{"compound": "tetragonal CaGe4LaRu4", "space_group": "P4/mmm", "method": "TASK", "electronic DOS in a window of about ±0.2 eV centered on the Fermi energy [states/eV per atom]": 0.436}
{"compound": "triclinic C10H8Br2Cl2N2Pd", "space_group": "P-1", "system": "under 0.5 GPa pressure", "method": "rVV10", "lowest optical phonon frequency at Γ (imaginary shown as negative) [cm⁻¹]": 44.96}
{"compound": "rhombohedral AlBGa3Sb5", "space_group": "R3m", "method": "r²SCAN", "V/N [Å3/atom]": 26.8}
{"compound": "rhombohedral O2SiV", "space_group": "R-3m", "method": "r²SCAN", "V/N [Å3/atom]": 9.6}
{"compound": "orthorhombic Al5IrPdSr", "space_group": "Imm2", "method": "r²SCAN", "D_calc [g cm⁻³]": 5.712, "nearest-neighbor distance averaged over all atoms [angstrom]": 2.562, "cell length a [angstrom]": 4.110, "cell length b [angstrom]": 7.323, "unit-cell edge length c [angstrom]": 10.07, "Ir-site bond length averaged over the 7 nearest neighbours [angstrom]": 2.519}
{"compound": "rhombohedral AuS2Sc", "space_group": "R-3m", "method": "PBEsol", "remark": "doubtful", "hole effective mass (harmonic mean over directions) [m₀]": 0.482}
{"compound": "monoclinic Al7Bi3P2Sb2", "space_group": "Cm", "method": "PET-MAD-S 1.6 (machine-learned potential)", "remark": "without LO-TO splitting", "highest-frequency Γ mode without LO–TO splitting [cm⁻¹]": 405}
{"compound": "monoclinic CdCs4MgSn2", "space_group": "C2/m", "method": "SOGGA", "arithmetic mean of the Voigt and Reuss shear moduli [GPa]": 5.61, "Young's modulus (Voigt–Reuss–Hill average) [GPa]": 14.58, "ν (Hill average)": 0.300, "vL (polycrystal) [km s⁻¹]": 2.143, "speed of sound (shear waves, polycrystal) [km s⁻¹]": 1.145}
{"compound": "tetragonal C2CsCu", "space_group": "P4_2/mmc", "method": "PBEsol", "arithmetic mean of the Voigt and Reuss shear moduli [GPa]": 12.01, "Young's modulus (Voigt–Reuss–Hill average) [GPa]": 31.71, "C11 [GPa]": 154.4, "C12 [GPa]": 3.93, "C13 [GPa]": 8.03}
{"compound": "orthorhombic AlBiTe", "space_group": "Cmc2_1", "system": "fixed AlBiSe cell", "method": "PBEsol", "electronic DOS in a window of about ±0.2 eV centered on the Fermi energy [states/eV per atom]": 0.229}
{"compound": "Mo8Pd", "space_group": "I4/mmm", "method": "r²SCAN", "calculated energy gap [eV]": 0.00}
{"compound": "trigonal Fe5Pb", "space_group": "P-3m1", "method": "BEEF-vdW", "formation energy from the elements [eV/atom]": 0.25}
{"compound": "SrCoCuZn", "space_group": "R3m", "method": "PBEsol", "remark": "without LO-TO splitting", "highest-frequency Γ mode without LO–TO splitting [cm⁻¹]": 261}
{"compound": "cristobalite-type GeO2", "space_group": "P4_12_12", "system": "uniaxial strain ∥ [110]: -1.6%", "method": "LDA", "hole effective mass (harmonic mean over directions) [m₀]": 2.266, "elastic strain energy [meV per atom]": 0.397, "uniaxial normal stress (compression negative) [GPa]": -0.547}
{"compound": "Sc2MnTeO8", "space_group": "Cmmm", "system": "spins alternating (001) planes", "method": "TPSSh", "calculated energy gap [eV]": 2.16}
{"compound": "monoclinic Cr2Ga2S5Se", "space_group": "Cm", "system": "ferromagnetically ordered", "method": "r2SCAN+rVV10", "largest single-site spin moment (m_max) [μB]": 3.069}
{"compound": "tetragonal Cu4Si", "space_group": "I4/m", "system": "uniaxial strain ∥ [110]: +1%", "method": "rVV10", "electronic DOS in a window of about ±0.2 eV centered on the Fermi energy [states/eV per atom]": 0.257}
{"compound": "PbSi5", "space_group": "Fmm2", "system": "-3% uniaxial strain along [100]", "method": "SevenNet-0 (machine-learned potential)", "remark": "doubtful: it relaxed to a cell whose proportions differ from the given one's by over 8%", "elastic strain energy [meV per atom]": 4.631, "uniaxial normal stress (compression negative) [GPa]": -1.865}
{"compound": "orthorhombic ordered PbS0.25Se0.75", "space_group": "Cmmm", "method": "TM", "remark": "doubtful", "CBM effective mass [m₀]": 0.14}
{"compound": "monoclinic Cl4H2Si2", "space_group": "P2_1/c", "system": "under 1 GPa pressure", "method": "HSE06+D3", "calculated energy gap [eV]": 5.84}
{"compound": "orthorhombic AgS2Sb", "space_group": "Pnma", "system": "under 3 GPa pressure", "method": "HSE06", "strong-absorption edge at α = 10 × 10⁴ cm⁻¹ [eV]": 2.562, "reflectivity at 589 nm [%]": 30.36, "RI at 589 nm": 3.454, "extinction coefficient κ (λ = 589 nm)": 0.001, "RI at 193 nm": 1.977, "extinction coefficient κ (λ = 193 nm)": 1.765}
{"compound": "tetragonal HfPd6Zn", "space_group": "P4/mmm", "method": "PET-OMat-S (machine-learned potential)", "remark": "without LO-TO splitting", "highest-frequency Γ mode without LO–TO splitting [cm⁻¹]": 198}
{"compound": "tetragonal La2PbRu2Si", "space_group": "P4mm", "method": "PET-OMat-S (machine-learned potential)", "remark": "without LO-TO splitting", "highest-frequency Γ mode without LO–TO splitting [cm⁻¹]": 302}
{"compound": "orthorhombic Co4Nb3Ru5", "space_group": "Pmmm", "method": "MACE-MPA-0 (machine-learned potential)", "bulk modulus K [GPa]": 246}
{"compound": "tetragonal GaGeNi6", "space_group": "P4/mmm", "method": "PBEsol", "V/N [Å3/atom]": 11.0}
{"compound": "orthorhombic Cu3Mo13", "space_group": "Amm2", "system": "strained +1.5% in shear between [100] and [001]", "method": "optPBE-vdW", "electronic DOS in a window of about ±0.4 eV centered on the Fermi energy [states/eV per atom]": 0.825}
{"compound": "orthorhombic C2HCl5", "space_group": "Pnma", "system": "under 1.5 GPa pressure", "method": "r2SCAN+D3(BJ)", "hole effective mass (harmonic mean over directions) [m₀]": 2.719}
{"compound": "monoclinic AsCo2PdTe", "space_group": "P2_1/m", "method": "SevenNet-0 (machine-learned potential)", "formation energy from the elements [eV/atom]": -0.29}
{"compound": "hexagonal Pd3V", "space_group": "P6_3/mmc", "system": "biaxial ε∥ = +1.5%, (0001) plane", "expt.": "unstrained Pd3V (I4/mmm): volume = 14.34 Å³/atom (diffraction)", "method": "SevenNet-0 (machine-learned potential)", "V/N [Å3/atom]": 15.0}
{"compound": "orthorhombic BiTh", "space_group": "Imma", "method": "WC", "calculated energy gap [eV]": 0.00}
{"compound": "hexagonal P2SrTl2", "space_group": "P6_3/mmc", "method": "r²SCAN", "remark": "doubtful: two programs disagree under PBEsol", "RI at 589 nm": 4.016}
{"compound": "tetragonal FHg", "space_group": "I4/mmm", "system": "under 1 GPa pressure", "method": "RS-DDH", "calculated energy gap [eV]": 2.71}